Computed values

formula; symmetry; case; functional; remark; result; observed
chalcopyrite copper aluminum diselenide; -; +1.5% isotropic strain within the (001) plane; GGA-PBEsol; -; wavenumber of the lowest-lying optical phonon at the Brillouin zone centre (negative if imaginary) 60.16 cm^-1; -
ordered HgS₀.₈Se₀.₂; Cm; -; MACE-MPA-0 (machine-learned potential); -; "G_VRH 14.24 GPa; aggregate Young's modulus Y (VRH) 38.73 GPa; VRH Poisson's ratio 0.360; vL (polycrystal) 3.006 km s⁻¹; speed of sound (shear waves, polycrystal) 1.405 km s⁻¹; θD from the mean sound velocity 155.4 K"; -
TaMo; Pm-3m; +3.6% shear strain between [001] and [110]; PET-OMat-S (machine-learned potential); without LO-TO splitting; maximum zone-center phonon frequency (no LO-TO splitting) 225 cm^-1; -
β-pyrochlore CsOs₂O₆; -; -; r2SCAN+D3(BJ)+SOC; -; density of states within about 0.4 eV of the Fermi energy 0.562 states/eV per atom; -
Na₄Cu₃NiF₁₂; Im3̄m; -; PBE+U; -; E_form -2.33 eV/atom; -
Ba2ZrSnO6; P4/mmm; -; GGA-PBE; -; "mass per unit volume 6.500 g/cc; average nearest-neighbor distance ⟨dNN⟩ 2.270 Å; unit cell dimension a 5.927 Å; unit cell dimension c 4.222 Å; average nearest-neighbor distance at the 5-coordinate Sn site 2.094 Å"; -
LiVS2; C2/m; -; GGA-PBEsol; -; "density of states within about 0.4 eV of the Fermi energy 0.554 states/eV per atom; largest on-site spin moment 1.019 μ_B"; -
Li₂AlGa₂As; P3m1; +3% isotropic strain within the (101̄0) plane; GGA-PBEsol; -; "density of states within about 0.2 eV of the Fermi energy 0.208 states/eV per atom; direction-averaged in-plane stress σip (positive for tension) 2.508 GPa"; -
alpha-cadmium sulphate; -; -; r2SCAN+rVV10; -; V/N 12.0 Å3/atom; volume 12.12 Å³/atom (diffraction)
Mg2Co; P6222; -; EAM (force field); doubtful: it relaxed to a cell whose proportions differ from the given one's by over 8%; "G_VRH 19.55 GPa; aggregate Young's modulus Y (VRH) 53.40 GPa; C11 96.07 GPa; C12 50.73 GPa; C13 52.16 GPa; C33 95.16 GPa"; -
niobium phosphide (NbP); I4₁md; -; DFT-LDA; -; V/N 15.4 Å3/atom; -
molybdenum dibromide dioxide (MoO₂Br₂); Cc; -; r²SCAN; -; electron effective mass 0.99 m0; -